According to PET-OMAD-S (machine-learned potential), Y2Ga4ScAlN8 in Amm2 (-1% uniaxial strain along [001]) has a cell volume per atom of 13.0 A^3/atom. According to OFR2, Ba2CuOsO6 in I4/m (-4.5% biaxial strain in the (001) plane) has a total magnetic moment per atom of 0.15 μB per atom. At the DFT-r2SCAN level, Ni2SiO4 in Fd-3m, #227 (+3% biaxial (001) strain at constant perpendicular cell length) (remark: doubtful) shows an electron effective mass m* of 1.36 m₀. At the r²SCAN+D3(BJ) level, the manganese rhodium oxide MnRhO4 in P2_1, #4 (remark: doubtful; without LO-TO splitting) shows a highest-frequency Γ mode without LO–TO splitting of 596 cm-1. At the DFT (LDA) level, C2H5Cl in P2_1/c, #14 (at 1 GPa) shows a cell volume per atom of 8.2 A^3/atom. Experiment gives C2H5Cl (P21/c) at ambient pressure a volume of 11.05 Å³/atom (120 K, diffraction). According to r²SCAN+D3(BJ), C4H6 in C2/m, #12 has a calculated energy gap of 5.20 eV. According to OFR2, the calcium hydride CaH2 in Fm-3m, #225 has a formation energy of -0.61 eV per atom. As measured, CaH2 (orthorhombic, Pnma) has a formation enthalpy of -181.5 kJ/mol, or -0.627 eV/atom. At the DFT-r2SCAN level, CoZn intermetallic in Pmmn, #59 (remark: doubtful) shows a lowest optical phonon frequency at Γ (imaginary shown as negative) of 130.8 cm-1. At the DFT-r2SCAN level, Hf6NiGa2 intermetallic in P-62m, #189 (uniaxial strain ε = -0.5% along [0001]) (remark: doubtful) shows a strain energy of 0.311 meV/atom. At the HSE06+D3 level, GeI3 in R-3, #148 ((10-10) in-plane biaxial strain of -1.5%) shows a calculated energy gap of 2.85 eV. At the DFT-r2SCAN level, Mg2Cd2HgTe5 in Cm (-1% biaxial strain in the (001) plane) shows an electron effective mass m* of 0.13 m₀. According to DFT-PBEsol, Y2IrZn intermetallic in P4/mmm, #123 has a formation energy of -0.58 eV per atom. At the DFT (LDA) level, Y2Co5As2 in P4/mmm (remark: without LO-TO splitting) shows a highest-frequency Γ mode without LO–TO splitting of 366 cm-1. According to DFT (LDA), SbGaSeTe2 in R3m has a formation energy of -0.19 eV per atom. At the AM05 level, SrNiO3 in P63mc shows a cell volume per atom of 11.9 A^3/atom. According to MACE-MPA-0 (machine-learned potential), NbCo4Mo in C2/m has a bulk elastic modulus of 195 GPa. At the r²SCAN+SOC level, Zn4Sb2S in I4/mmm, #139 shows a calculated energy gap of 0.00 eV. According to DFT-PBEsol, Rb2PbHfSe4 in P2/m (on the lattice of K2PbHfSe4) has a Hill shear modulus of 25.91 GPa, an E_VRH of 65.94 GPa, a Hill-averaged Poisson ratio of 0.272, a longitudinal wave velocity of the polycrystalline aggregate of 3.582 km/s and a shear sound speed (polycrystalline) of 2.004 km/s. According to rev-vdW-DF2, Mo4Te7Se in Cm has a m_h* (harmonic average over directions) of 2.005 m₀. According to DFT (LDA), AlIn5As4Sb2 in P3m1, #156 has a calculated energy gap of 0.00 eV. At the DFT-PBEsol level, the cesium molybdenum sulfide Cs4MoS4 in P-43m, #215 (keeping the Rb4MoS4 lattice) shows a maximum spin magnetic moment on a single atom of 1.307 Bohr magnetons. At the PBEsol+SOC level, Ir2Ni intermetallic in P-3m1, #164 ((11-20) in-plane biaxial strain of -0.75%) shows an average DOS within approximately ±0.2 eV of the Fermi level of 1.299 states/eV per atom and a mean Fermi velocity ⟨v_F⟩ of 3.708 10⁵ m/s. According to mBJ, the barium scandium niobium oxide Ba2ScNbO6 in Amm2, #38 has an electron effective mass m* of 1.35 m₀. According to DFT-PBEsol, the lanthanum scandium copper oxide LaScCu2O4 in P-3m1, #164 has a bulk elastic modulus of 120 GPa. According to DFT-PBEsol, VMnCoPt intermetallic in Pmmm, #47 (remark: doubtful) has a lowest optical phonon frequency at Γ (imaginary shown as negative) of 141.5 cm-1. According to DFT-PBEsol, the manganese aluminum telluride Mn3AlTe6 in Pm, #6 has a maximum spin magnetic moment on a single atom of 3.435 Bohr magnetons. At the HSE03 level, MnPd2Pt9 intermetallic in P4/mmm, #123 (keeping the MnCo2Pt9 lattice) shows an average DOS within approximately ±0.4 eV of the Fermi level of 0.718 states/eV per atom, a spin polarisation in the vicinity of the Fermi level of -21.92 % and a maximum spin magnetic moment on a single atom of 4.323 Bohr magnetons. According to DFT-r2SCAN, the europium tantalum selenide EuTaSe4 in C2/c, #15 has a total magnetic moment per atom of 1.06 μB per atom. According to DFT-PBEsol, rhombohedral FeLaO3 in R-3c, #167 has a total magnetic moment per atom of 0.58 μB per atom. When FeLaO3 (orthorhombic perovskite, Pnma) is measured, the saturation moment per atom is 0.0088 μB (single crystal, in a saturating field, weak ferromagnetic moment of canted antiferromagnet, bulk). At the DFT-PBEsol level, CuVAl intermetallic in I4mm, #107 shows a formation energy of -0.14 eV per atom. According to HSE06@PBE, Tl3SbBr6 in Fm-3m, #225 has a calculated energy gap of 1.29 eV. According to MACE-MPA-0 (machine-learned potential), the rubidium strontium antimonide RbSrSb in P6_3/mmc, #194 has a bulk elastic modulus of 26 GPa.